DFT results

formula & symmetry & system & theory & remark & ΔH$_{f}$ [eV per atom] & measured \\
\hline
L12 NbCo3 & Pm-3m & - & PBE & - & -0.18 & NbCo3 (phase not stated): formation enthalpy = -14.1 kcal/mol (298 K) \\
monoclinic Cd$_{6}$S$_{2}$SeTe$_{3}$ & Cm, no. 8 & - & BLYP & doubtful: it includes the strain energy of another functional's geometry & -0.49 & - \\
tetragonal La$_{2}$TiGaO$_{6}$ (lanthanum titanium gallium oxide) & P4/mmm, no. 123 & - & LDA & - & -3.34 & - \\
trigonal Ba$_{3}$SiSe & P3m1, no. 156 & - & r2SCAN & - & -0.97 & - \\
trigonal InGa$_{2}$P$_{2}$As & P3m1, no. 156 & - & MACE-MPA-0 (machine-learned potential) & - & -0.32 & - \\
trigonal TaWMo$_{2}$S$_{8}$ (tantalum tungsten molybdenum sulfide) & P3m1, no. 156 & - & rev-vdW-DF2 & - & -1.05 & - \\
tetragonal Cs$_{2}$AuBiBr$_{6}$ (cesium gold bismuth bromide) & P4/mmm, no. 123 & - & PBE+D3(BJ) & doubtful: it includes the strain energy of another functional's geometry & -1.19 & - \\
dyscrasite (Ag$_{3}$Sb) & Pmm2, no. 25 & - & PBEsol & - & 0.07 & formation enthalpy = -0.5199 kJ/mol (powder, EMF) \\
orthorhombic CsCuCl$_{3}$ (cesium copper chloride) & C222$_{1}$, no. 20 & - & PBEsol & - & -1.20 & - \\
orthorhombic CuZnO$_{2}$ (copper zinc oxide) & Pmma, no. 51 & - & rev-vdW-DF2 & - & -0.83 & - \\
monoclinic HfMoN$_{2}$ (hafnium molybdenum nitride) & C2/m, no. 12 & - & r2SCAN & - & -1.24 & - \\
Sc3TiAl2O9 & P4/mmm & - & SevenNet-l3i5 (machine-learned potential) & - & -2.81 & - \\
trigonal WMoN$_{2}$ (tungsten molybdenum nitride) & P3m1, no. 156 & - & rev-vdW-DF2 & doubtful: it includes the strain energy of another functional's geometry & -0.50 & - \\
filled skutterudite LaFe$_{4}$As$_{12}$ & Im-3, no. 204 & - & MACE-MPA-0 (machine-learned potential) & - & -0.40 & - \\
tetragonal In$_{2}$AsSb & P-4m2, no. 115 & - & r2SCAN & - & -0.29 & - \\
Mn5Co4Ni & P4/mmm & - & revTPSS & doubtful: it includes the strain energy of another functional's geometry & -0.07 & - \\
TiSnS4 & I-4 & - & PBEsol & - & -0.68 & - \\
Zn5S3Se2 & R3m & - & PBEsol & - & -0.74 & - \\
hexagonal B$_{3}$N$_{2}$Sb & P-6m2, no. 187 & - & PET-OMat-S (machine-learned potential) & doubtful: it includes the strain energy of another functional's geometry & 0.19 & - \\
tetragonal Hg$_{2}$STe & P4/mmm, no. 123 & - & PBE & doubtful & 0.02 & - \\
tetragonal Ni-In-Al compound Ni$_{2}$InAl & P4/mmm, no. 123 & - & PBE & - & -0.30 & - \\
Ga5AlBi6 & Cm & - & PBE & - & 0.04 & - \\
rhombohedral Ga$_{3}$Al$_{4}$As$_{7}$ (gallium aluminum arsenide) & R3m, no. 160 & R3m ordered phase, 43% dissimilar pairs & WC & doubtful: it includes the strain energy of another functional's geometry & -0.38 & - \\
orthorhombic BaPbSn$_{2}$O$_{6}$ (barium lead tin oxide) & Amm2, no. 38 & - & MACE-MPA-0 (machine-learned potential) & - & -1.93 & - \\